Simulation summary

| formula | space group | theory | result | experimental value |
|---|---|---|---|---|
| TeO$_{2}$ | Pbcn, no. 60 | HSE | theoretical smallest direct gap 3.66 eV | TeO2 (alpha-TeO2 (paratellurite), P41212): smallest direct gap 3.79 eV (powder, diffuse reflectance spectroscopy) |
| CuRuNi$_{2}$La$_{8}$ | Pm, no. 6 | r²SCAN+rVV10 | formation enthalpy -0.20 eV/atom | - |
| PtFe$_{2}$ | I4$_{1}$/amd, no. 141 | r²SCAN | atomic volume 13.4 Å³ per atom | - |
| Cd$_{8}$GeSi$_{3}$O$_{16}$ | C222, no. 21 | HSE | theoretical band-gap energy 3.07 eV | - |
| Ag$_{2}$Ba$_{3}$O$_{5}$ | Immm, no. 71 | r²SCAN | magnetization M 0.00 Bohr magnetons per atom | - |
| Be49C17N10 | Cm | r²SCAN | atomic volume 6.8 Å³ per atom | - |
| W$_{6}$In$_{4}$N$_{9}$ | R3m, no. 160 | r²SCAN+rVV10 | equilibrium crystal shape (ECS) elongation 1; Wulff shape flatness 5.31; percentage area of the main crystallographic form in the equilibrium habit 73 %; average surface energy of the equilibrium crystal shape 0.84 J/m2; formation energy E$_{f}$ of 5 nm NPs -0.337 eV/atom; Wulff shape sphericity Ψ 0.59 | - |
| Co$_{4}$MgSc$_{3}$Si$_{4}$ | Pm, no. 6 | r²SCAN | atomic volume 14.3 Å³ per atom | - |
| GaAc$_{3}$N$_{4}$ | Pnma, no. 62 | r²SCAN+rVV10 | atomic volume 17.4 Å³ per atom | - |
| ThSiS$_{4}$ | P2$_{1}$/c, no. 14 | GGA-PBEsol | shear modulus G 32 GPa; Young's modulus of elasticity 83 GPa | - |
| Cu4Si4As4SeS3 | Cm | HSE | theoretical band-gap energy 1.23 eV | - |
| Sn$_{4}$AuIr$_{3}$ | Pmn2$_{1}$, no. 31 | r²SCAN | magnetization M 0.00 Bohr magnetons per atom | - |